Calculated properties

Task: estimate the r²SCAN0 result for La2ScAlO6 (space group P4/mmm, no. 123).
Answer: calculated smallest direct gap 5.472 eV

Q: What does rev-vdW-DF2 give for InB7N8 (space group Amm2) (at 2 GPa) (remark: doubtful: the gap is so narrow that the bands may be crossed or inverted)?
A: The calculated smallest direct gap is 0.702 eV.

Q: What does HSE06 give for Li2TiWO6 (space group R3, no. 146) (-1.2% axial strain in the [0001] direction)?
A: The calculated smallest direct gap is 4.227 eV.

Task: estimate the PBE result for SnGeSi2O8 (space group Pmmm, no. 47).
Answer: calculated smallest direct gap 2.239 eV

Q: What does HSE06 give for a 2D form of CdGeSe2?
A: The calculated smallest direct gap is 0.694 eV.

Task: estimate the B3LYP+D3(BJ)-ATM result for ScBa2NbO6 (space group P4/mmm, no. 123) ((001) in-plane biaxial strain of +4.5%, no out-of-plane cell relaxation).
Answer: calculated smallest direct gap 2.328 eV

Task: estimate the PBE+D3(BJ) result for bismuth selenobromide (space group Pnma, no. 62) (-0.8% axial strain in the [100] direction).
Answer: calculated smallest direct gap 1.588 eV
In experiments on BiSeBr (Pnma), the smallest direct gap is 1.54 eV (film, room-temperature photoluminescence peak).

Q: What does PBE give for KLaC2O6 (space group Cm) (-1.5% biaxial strain in the (001) plane)?
A: The calculated smallest direct gap is 4.215 eV.

Q: What does LDA give for W4SSe7 (space group P3m1, no. 156)?
A: The calculated smallest direct gap is 1.093 eV.

Task: estimate the HSE06@PBE result for SnSi3O8 (space group C2/m, no. 12) (-3% strain along [010], no Poisson relaxation).
Answer: calculated smallest direct gap 5.933 eV

Task: estimate the GLLB-SC result for BaSrZr2O6 (space group Pmm2) (-3% uniaxial strain along [100]).
Answer: calculated smallest direct gap 6.659 eV

Q: What does GW (G0W0 from PBE) give for zinc-blende aluminum antimonide ((110)-plane biaxial strain: +3%)?
A: The calculated smallest direct gap is 1.401 eV.
Experiment gives AlSb (F-43m) a smallest direct gap of 2.22 eV (single crystal, 300 K, p-type, electroreflectance).